At the HSE06 level, NbMoSi4 (C2/m) (at 3 GPa) (remark: without LO-TO splitting) shows a highest Γ-point phonon frequency of 419 cm-1.
According to r2SCAN, ordered Ga₀.₂₅Al₀.₇₅Sb (R3m) has a lattice constant a of 4.361 Å, a c-axis lattice parameter of 42.72 Å, a density of 4.515 g/cm^3 and an average nearest-neighbor distance of 2.667 Å.
At the r2SCAN+D3(BJ)-ATM level, Br₃NY₂ (C2/m) shows a formation energy of -2.28 eV atom⁻¹.
At the rigid-ion Morse (force field) level, monoclinic CaGe₂O₅ (-2% uniaxial strain along [010]) shows a mean atomic volume of 11.8 Å3/atom. Experiment gives unstrained CaGe2O5 (P1) a volume of 11.28 Å³/atom (diffraction).